Calculated properties

Q: What does DD-RSH-CAM give for AlZnScO4 (space group #160) (+1.2% uniaxial strain along [0001])?
A: The theoretical lowest direct bandgap is 6.563 eV.

Q: What does DFT (PBEsol) give for La2SrO4 (space group #63)?
A: The theoretical lowest direct bandgap is 2.656 eV.

Q: What does rev-vdW-DF2 give for Mo3WS6Te2 (space group #156) (+2.4% biaxial strain in the (0001) plane) (remark: doubtful: the gap is so narrow that the bands may be crossed or inverted)?
A: The theoretical lowest direct bandgap is 1.034 eV.

Task: estimate the HSE06 hybrid DFT result for SnGaAlMgAs4 (space group #82) (at 2 GPa).
Answer: theoretical lowest direct bandgap 1.697 eV

Measurements on unstrained KTaO3 (Pm-3m) find a smallest direct gap of 4.35 eV (single crystal, spectroscopic ellipsometry).
Q: What does rev-vdW-DF2 give for KTaO3 (space group Pm-3m) (+2% uniaxial strain along [111])?
A: The theoretical lowest direct bandgap is 2.829 eV.

Task: estimate the DFT-LDA result for yttrium orthoborate (space group #62).
Answer: theoretical lowest direct bandgap 4.128 eV

Task: estimate the HISS result for Y3NO3 (space group #166).
Answer: theoretical lowest direct bandgap 3.892 eV

Task: estimate the r2SCAN meta-GGA result for Al3InSb4 (space group #156) (+2% biaxial strain in the (11-20) plane).
Answer: theoretical lowest direct bandgap 0.853 eV

Q: What does HSE06 hybrid DFT give for Cu2GaBTe4 (space group I-4)?
A: The theoretical lowest direct bandgap is 1.851 eV.

Q: What does HISS give for GaCdCuS3 (space group #8)?
A: The theoretical lowest direct bandgap is 2.029 eV.

As measured, unstrained Ga2S3 (monoclinic, Cc) has a band gap of 3.05 eV (single crystal, 300 K, thermoreflectance).
Q: What does M11 give for monoclinic gallium sesquisulfide (space group #9) (-1.5% uniaxial strain along [010])?
A: The theoretical lowest direct bandgap is 7.835 eV.

Q: What does HSE06 hybrid DFT give for LiAsN2 (space group #122)?
A: The theoretical lowest direct bandgap is 5.158 eV, the Voigt–Reuss–Hill shear modulus is 74.57 GPa, the Hill Young's modulus E_H is 184.2 GPa, the stiffness matrix element C11 is 200.4 GPa, the stiffness matrix element C12 is 35.70 GPa and the stiffness matrix element C13 is 103.0 GPa.